Lattice constant a: theory against experiment

U2N2S (P-3m1). Calculations give 3.741 Å with PBEsol. In the lab it is 3.828 Å (hexagonal La2O3 type) and 3.818 Å (Ce2O2S type, neutron diffraction).

Cs3Bi2Br9 (P-3m1). Calculations give 8.149 Å with PBE0, 8.147 Å with HSE06, 7.688 Å with LDA, 8.206 Å with PBE and 8.035 Å with r2SCAN. Measurements give 7.985 Å (layered vacancy-ordered triple perovskite, powder XRD).

hexagonal FeTe. Calculations give 4.116 Å with PBE, 4.01 Å with PBEsol and 4.069 Å with rev-vdW-DF2. Experiment gives 3.8 Å (NiAs type, 298 K) and 3.808 Å (NiAs type).

BaIr2P2 (I4/mmm). Calculations give 3.94 Å with PBEsol and 3.958 Å with r2SCAN. In the lab it is 3.946 Å (ThCr2Si2-type tetragonal, ceramic, 300 K, powder XRD).